Simulation summary

- FeGaPd2 (I4/mmm, No. 139): r2SCAN energy of formation -0.37 eV per atom
- LiNO3 (R-3c, No. 167): r2SCAN energy of formation -1.03 eV per atom [lab value: formation enthalpy = -482.9 kJ/mol (298.15 K, National Bureau of Standards evaluation of thermochemical measurements)]
- AsClO4Sr2 (Cmce, No. 64): r2SCAN energy of formation -2.62 eV per atom
- InLiMgO6Te (R3, No. 146): r2SCAN energy of formation -1.91 eV per atom
- Ca2Na3O6Ta (Fddd, No. 70): r2SCAN energy of formation -2.77 eV per atom
- Al2O3 (Pm, No. 6): r2SCAN energy of formation -3.24 eV per atom [lab value: Al2O3 (phase not stated): formation enthalpy = -3.5 eV/atom (298 K)]
- NaO4RbSc2 (P63/mmc, No. 194): HSE06 energy of formation -2.86 eV per atom
- Ir2N8Nb9 (R3m, No. 160): LDA energy of formation -1.31 eV per atom